Calculated properties

Within HSE, CuIn2Pd5 (space group I4/mmm) (remark: doubtful) is found to have a N(E) within ~0.2 eV of EF of 0.248 states/eV per atom.
Within rVV10, Nb3Se2Te4 (space group P3m1) (at 1 GPa) is found to have a N(E) within ~0.2 eV of EF of 1.073 states/eV per atom.
Within HSE, Al2ZnAgLa (space group I-4m2) is found to have a N(E) within ~0.2 eV of EF of 0.341 states/eV per atom, a G_Hill of 45.13 GPa, a Young's modulus (Voigt–Reuss–Hill average) of 112.8 GPa, a c11 of 140.1 GPa, a c12 of 29.90 GPa and a c13 of 54.17 GPa.
Within r2SCAN+SOC, Ag6IrSc (space group Fm-3m) (on the lattice of ScIrRh6) (remark: doubtful) is found to have a N(E) within ~0.2 eV of EF of 0.450 states/eV per atom.
Ti2GaN (space group P63/mmc) was studied in BLYP, where its N(E) within ~0.2 eV of EF equals 0.418 states/eV per atom.
Cu3SnTe4 (space group I-42m) was studied in mBEEF, where its N(E) within ~0.2 eV of EF equals 0.428 states/eV per atom.
MnLaSi (space group P4/nmm) was studied in rSCAN, where its N(E) within ~0.2 eV of EF equals 0.547 states/eV per atom, its spin polarisation of the electronic states near the Fermi level equals -75.22 % and its largest atomic spin magnetic moment equals 2.448 Bohr magnetons. Measurements on MnLaSi (P4/nmm) find an ordered moment of 3.27 μB (for Mn, at 1.4 K, by neutron diffraction, on a polycrystal).
ordered In0.25Ga0.75P0.5Sb0.5 (space group Pm) (-1.5% uniaxial strain along [100]) was studied in PBEsol+D3(BJ), where its N(E) within ~0.2 eV of EF equals 0.047 states/eV per atom.
Within SOGGA11, D022 Pt3V (+1.5% uniaxial strain along [110]) is found to have a N(E) within ~0.2 eV of EF of 0.992 states/eV per atom, a mean magnitude of the group velocity on the Fermi surface of 2.830 10⁵ m/s, a largest atomic spin magnetic moment of 0.000 Bohr magnetons, an elastic strain energy of 3.120 meV/atom and a uniaxial stress (+ tensile, − compressive) of 4.641 GPa. Experiment gives unstrained Pt3V (phase not stated) an ordered moment of 1 μB (for V, 1.7 K, atomically ordered).
Within v2-sregTM, ordered In0.8Ga0.2As0.2Sb0.8 (space group R3m) (at 3 GPa) is found to have a N(E) within ~0.2 eV of EF of 0.032 states/eV per atom.
TiHfCN (space group Pmma) was studied in SCAN, where its N(E) within ~0.2 eV of EF equals 0.405 states/eV per atom.
SnCSi (space group P-3m1) was studied in HSE, where its N(E) within ~0.2 eV of EF equals 0.024 states/eV per atom, its G_Hill equals 79.86 GPa, its Young's modulus (Voigt–Reuss–Hill average) equals 194.8 GPa, its c11 equals 237.8 GPa, its c12 equals 61.68 GPa and its c13 equals 43.39 GPa.
BeCdGe2Bi4 (space group I-4) was studied in GGA-PBEsol, where its N(E) within ~0.2 eV of EF equals 0.136 states/eV per atom, its G_Hill equals 17.33 GPa, its Young's modulus (Voigt–Reuss–Hill average) equals 45.92 GPa, its c11 equals 58.28 GPa, its c12 equals 36.73 GPa and its c13 equals 35.68 GPa.
LiPd5 (space group Cmmm) was studied in GGA-PBEsol, where its N(E) within ~0.2 eV of EF equals 1.150 states/eV per atom, its G_Hill equals 58.87 GPa, its Young's modulus (Voigt–Reuss–Hill average) equals 157.6 GPa, its VRH Poisson's ratio equals 0.338, its longitudinal wave velocity of the polycrystalline aggregate equals 4.774 km/s and its speed of sound (shear waves, polycrystal) equals 2.360 km/s.
Al2CuMo (space group P4/mmm) was studied in DFT-LDA, where its N(E) within ~0.2 eV of EF equals 0.639 states/eV per atom, its mean magnitude of the group velocity on the Fermi surface equals 3.232 10⁵ m/s and its largest atomic spin magnetic moment equals 0.000 Bohr magnetons.
Within DFT-LDA, HfTaCd (space group P4/nmm) (on the lattice of HfTaAg) is found to have a N(E) within ~0.2 eV of EF of 0.652 states/eV per atom.
RuMoTaW (space group P4mm) (on the lattice of TiTaMoRu) was studied in DFT-LDA, where its N(E) within ~0.2 eV of EF equals 0.693 states/eV per atom and its mean magnitude of the group velocity on the Fermi surface equals 3.581 10⁵ m/s.
Within DFT-LDA, MoSi2-type AlAu2 (space group I4/mmm) (+0.5% biaxial strain in the (001) plane) is found to have a N(E) within ~0.2 eV of EF of 0.233 states/eV per atom, a mean magnitude of the group velocity on the Fermi surface of 11.76 10⁵ m/s, an elastic strain energy of 0.433 meV/atom and a mean in-plane stress σ∥ (positive = tensile) of 0.819 GPa.
Within GGA-PBEsol, Ni3W (space group Pm-3n) is found to have a N(E) within ~0.2 eV of EF of 0.239 states/eV per atom, a G_Hill of 55.75 GPa, a Young's modulus (Voigt–Reuss–Hill average) of 156.5 GPa, an energy relative to the I4/mmm phase of 29.31 meV/atom and a VRH Poisson's ratio of 0.404.
SnPd2Rh (space group P4/mmm) was studied in WC, where its N(E) within ~0.2 eV of EF equals 1.002 states/eV per atom and its mean magnitude of the group velocity on the Fermi surface equals 2.789 10⁵ m/s.
Within r²SCAN, ZnCu6Ge (space group P-6m2) is found to have a N(E) within ~0.2 eV of EF of 0.285 states/eV per atom.
B19 PtTi (space group Pmma) (+1.12% shear strain between [100] and [010]) was studied in r²SCAN, where its N(E) within ~0.2 eV of EF equals 0.865 states/eV per atom, its mean magnitude of the group velocity on the Fermi surface equals 3.686 10⁵ m/s, its elastic strain energy equals 0.441 meV/atom and its shear stress equals 0.806 GPa.
Al4Zn3Ca (space group P4/mmm) was studied in r2SCAN+SOC, where its N(E) within ~0.2 eV of EF equals 0.286 states/eV per atom.
AlCo2Si2 (space group P-3m1) (+0.75% biaxial strain in the (10-10) plane) was studied in HSE12s, where its N(E) within ~0.2 eV of EF equals 0.218 states/eV per atom, its elastic strain energy equals 1.887 meV/atom and its mean in-plane stress σ∥ (positive = tensile) equals 3.384 GPa.
Within vdW-DF-C09, Pt3Ni2Ag (space group P4/mmm) is found to have a N(E) within ~0.2 eV of EF of 1.349 states/eV per atom, a spin polarisation of the electronic states near the Fermi level of -29.64 % and a largest atomic spin magnetic moment of 0.584 Bohr magnetons.
Within DFT-LDA, ordered Hf0.5Ti0.5W3 (space group Cmmm) is found to have a N(E) within ~0.2 eV of EF of 0.875 states/eV per atom.
Sn2Au2Sr (space group I4/mmm) (on the lattice of SrAu2Al2) was studied in optPBE-vdW, where its N(E) within ~0.2 eV of EF equals 0.385 states/eV per atom.
Mn2CSb (space group P63/mmc) was studied in r²SCAN, where its N(E) within ~0.2 eV of EF equals 0.445 states/eV per atom, its spin polarisation of the electronic states near the Fermi level equals -16.86 % and its largest atomic spin magnetic moment equals 2.685 Bohr magnetons.
Sn2NbZrSb2 (space group P4mm) was studied in HSE, where its N(E) within ~0.2 eV of EF equals 0.246 states/eV per atom, its G_Hill equals 70.52 GPa, its Young's modulus (Voigt–Reuss–Hill average) equals 173.8 GPa, its c11 equals 186.4 GPa, its c12 equals 85.95 GPa and its c13 equals 48.01 GPa.
Within r²SCAN, TlZr2 (space group I4/mmm) is found to have a N(E) within ~0.2 eV of EF of 0.728 states/eV per atom and a mean magnitude of the group velocity on the Fermi surface of 3.636 10⁵ m/s.
Within MS2, Ni2ScCaAs2 (space group P-3m1) (on the lattice of CaYNi2As2) is found to have a N(E) within ~0.2 eV of EF of 0.512 states/eV per atom.
Within optB88-vdW, Zn5Ge (space group C2/m) is found to have a N(E) within ~0.2 eV of EF of 0.281 states/eV per atom.